Computed values

Calculations on hexagonal W2MoSe6 (space group P-6m2) with HSE06+D3 yield a calculated VBM–CBM gap of 1.58 eV.
With optB88-vdW, we obtain for orthorhombic WMo3S6Se2 (space group Imm2) a calculated smallest valence-to-conduction band gap at the same k-point of 1.054 eV.
Calculations on MgSnF6 (space group R-3) with r2SCAN yield a bulk elastic modulus of 24 GPa.
Calculations on ScZr2As (space group Cmcm) with WC (remark: doubtful: it includes the strain energy of another functional's geometry) yield a formation enthalpy of -0.75 eV atom⁻¹.
Calculations on VFeCoGa (space group F-43m) with MS1 yield a calculated VBM–CBM gap of 0.00 eV.
Calculations on rhombohedral CsBiTe2 (space group R3m) with LDA yield a bulk elastic modulus of 30 GPa.
With PET-OMAD-S (machine-learned potential), we obtain for tetragonal NiCuAl2 (space group P4/mmm) (under biaxial strain of +2% in the (001) plane) an elastic strain energy of 2.875 meV per atom and an average in-plane stress (tensile positive) of 2.001 GPa.
Calculations on Ga3Al5N8 (space group P1) (P1 order with 58% unlike pairs) with PBE0@PBE yield a calculated smallest valence-to-conduction band gap at the same k-point of 5.331 eV.
With r2SCAN, we obtain for ReMoPAs3 (space group Cm) an average volume per atom of 16.2 Å3/atom.
With r2SCAN, we obtain for trigonal In4Al2N3As3 (space group P3m1) (under 3 GPa pressure) a volumetric change of -3.187 %.
With PBEsol, we obtain for tetragonal MoCu8 (space group I4/mmm) a density of 9.335 g cm⁻³, a ⟨d_NN⟩ of 2.461 Å, a length of lattice vector a of 9.111 Å, a unit-cell parameter c of 2.590 Å and an average distance from the Cu site to its 12 nearest neighbors of 2.597 Å.
Calculations on tetragonal WPd9Au2 (space group I4/mmm) with LDA yield a calculated VBM–CBM gap of 0.00 eV.
With r2SCAN, we obtain for SiO2 (space group P6322) an average volume per atom of 15.8 Å3/atom. As measured, SiO2 (P3121) has a volume of 12.58 Å³/atom (diffraction).
With PBEsol+DMFT, we obtain for tetragonal TiNb2Mn3 (space group P4/mmm) (under uniaxial strain of +2.4% in the [001] direction) a largest persistent d-electron local moment in the paramagnet of 0.286 μB, a maximum short-time (τ = 0) d-shell moment of 1.907 μB and a quasiparticle mass enhancement of 1.378.
With PBEsol, we obtain for monoclinic Sn7Ga2O6 (space group C2/m) a formation enthalpy of -0.88 eV atom⁻¹.
Calculations on La4PtSe3 (space group Cmmm) (-1% uniaxial strain along [010]) with PBEsol yield an average volume per atom of 27.2 Å3/atom.